At the vdW-DF2 level, tetragonal Se2 Sn1 in I$\bar{4}$2d (-4.5% uniaxial strain along [110], other dimensions held) (remark: doubtful: it relaxed to a cell whose proportions differ from the given one's by over 8%) shows a lowest q = 0 optical phonon frequency ν$_{opt}$ (minus sign if imaginary) of 17.21 cm-1. According to DFT (r2SCAN), cubic Hg1 Mg3 S4 in P$\bar{4}$3m (-2.25% uniaxial strain along [001], other dimensions held) has a calculated lowest direct band-gap energy E$_{dir}$ of 2.422 eV. According to DFT (PBEsol), orthorhombic Al4 Cu1 Pt1 Ru2 in C222 has a resistivity ρ at 300 K of 36 μΩ cm. According to DFT (PBEsol), monoclinic Ga4 P1 Sb3 in Cm (-2.4% biaxial strain in the (001) plane, other dimensions held) has a lowest q = 0 optical phonon frequency ν$_{opt}$ (minus sign if imaginary) of 27.32 cm-1. At the r2SCAN+D3(BJ) level, In2N in R-3m (on the lattice of Sc2N) (remark: without LO-TO splitting) shows a highest optical phonon frequency at Γ of 340 cm-1. At the HSEsol level, orthorhombic S2 Se1 Y2 in Immm (on the lattice of Sc2S2Se) shows a calculated lowest direct band-gap energy E$_{dir}$ of 2.582 eV. At the DFT (r2SCAN) level, tetragonal As1 Ca2 Cs2 Sb1 in P4mm (remark: doubtful: two programs disagree under PBEsol) shows a directional harmonic mean hole mass ⟨1/m$_{h}$*⟩⁻¹ of 3.340 m_0. According to DFT (r2SCAN), B19 VPt in Pmma has a mean carrier speed at the Fermi energy of 3.356 10⁵ m/s. According to SG4, SrSi2-type BaSi$_{2}$ (-2% biaxial strain in the (111) plane) has an atomic volume of 24 A^3/atom. Measurements on unstrained BaSi2 (P-3m1) find a volume of 25.20 Å³/atom (diffraction). At the DFT (r2SCAN) level, rhombohedral Li2 Na2 P2 Sr1 in R$\bar{3}$m shows an atomic volume of 21 A^3/atom. According to DFT (r2SCAN), rhombohedral Be1 Cd3 Se1 Te3 in R3m has a lowest q = 0 optical phonon frequency ν$_{opt}$ (minus sign if imaginary) of 38.61 cm-1, a relative permittivity ε$_{r}$ (electronic contribution, averaged over directions) of 7.225 and a static refractive index n(0) averaged over directions of 2.688. At the r2SCAN+D3(BJ) level, monoclinic Ag1 Li1 O4 Rb2 Th1 in Cm shows an electron effective mass m* of 0.73 m_0.